First-principles data

Ba2YTaO6 in Fm-3m | r2SCAN | calculated smallest direct gap: 3.916 eV [measured: band gap = 4.6 eV (powder, diffuse reflectance)]
In2SSe in P-6m2, -1% biaxial strain in the (0001) plane | rev-vdW-DF2 | calculated smallest direct gap: 0.550 eV